DFT results

When Ge2ZrTiO6 (space group Pmm2) is calculated with DFT-PBEsol, the ΔHf is -2.27 eV/atom.
We ran MACE-MPA-0 (machine-learned potential) on tetragonal TiWO₅ (space group I4mm, No. 107) and found that its lowest zone-centre optic mode frequency (negative when imaginary) is -133.6 1/cm.
When LaLuAl2O6 (space group I-42m) is calculated with DFT-PBE (remark: without LO-TO splitting), the top zone-centre optical mode is 736 1/cm.
We ran PBE+D3(BJ) on trigonal MoVS₃Te (space group P3m1, No. 156) and found that its unit-cell parameter a is 3.240 Å, its cell length c is 12.06 Å, its density is 5.615 g cm⁻³ and its avg. NN distance rNN is 2.431 Å.
When orthorhombic LaTiNO₂ (space group Pmma, No. 51) is calculated with MACE-MPA-0+D3(BJ) (machine-learned potential), the volume per atom is 12.2 Å³/atom.
We ran DFT-PBE on cubic Ta₂MoCd (space group Fm3̄m, No. 225) and found that its lowest zone-centre optic mode frequency (negative when imaginary) is 108.3 1/cm.
We ran SevenNet-l3i5+D3(BJ) (machine-learned potential) on trigonal WMoS₃Se (space group P3m1, No. 156) (under biaxial strain of -0.5% in the (0001) plane) and found that its volume per atom is 17.8 Å³/atom.
When Ni2CuAl3 (space group Pm) is calculated with EAM (force field) (remark: doubtful: it relaxed to a cell whose proportions differ from the given one's by over 8%), the lowest zone-centre optic mode frequency (negative when imaginary) is 80.92 1/cm.
When tetragonal Fe₂As (space group P4/nmm, No. 129) (FM ordering) is calculated with SCAN, the magnetic moment per atom is 1.61 μ_B/atom.
We ran DFT (LDA) on chalcopyrite ZnGeAs₂ (+1% uniaxial strain parallel to [001]) and found that its elastic strain energy is 0.530 meV atom⁻¹ and its tension-positive uniaxial stress is 0.773 GPa.
We ran DFT-PBEsol on hexagonal KSnSb (space group P6₃mc, No. 186) and found that its K0 is 23 GPa.
When orthorhombic Cd₂ReC₂ (space group Imm2, No. 44) is calculated with DFT-PBEsol, the ΔHf is 1.10 eV/atom.
When tetragonal SrZrO₃ (space group P4mm, No. 99) is calculated with DFT-PBEsol, the volume per atom is 14.2 Å³/atom. In experiments on SrZrO3 (Pnma), the volume is 13.79 Å³/atom (diffraction).
When tetragonal KBaI₃ (space group P4/mbm, No. 127) is calculated with PBEsol+D3, the computed lowest direct band-gap energy E_dir is 3.264 eV.
When monoclinic ZrO2 (space group P21/c) (-4.5% biaxial strain in the (001) plane, other dimensions held) is calculated with DFT-PBEsol, the effective mass of electrons is 1.22 m_0.
When trigonal TaWMoP₃ (space group P3m1, No. 156) is calculated with PET-OMat-S (machine-learned potential), the volume per atom is 15.0 Å³/atom.